Simulation summary

Formula & Symmetry & System & Functional & Theoretical E_gap [eV] & expt. \\
\hline
tetradymite-type Sb2SeTe2 & R-3m & +2.25% shear strain between [1-100] and [0001] & GW (G0W0@HSE06) & 0.4 & unstrained Sb2SeTe2 (R-3m): band gap = 0.34 eV (296 K, optical transmission) \\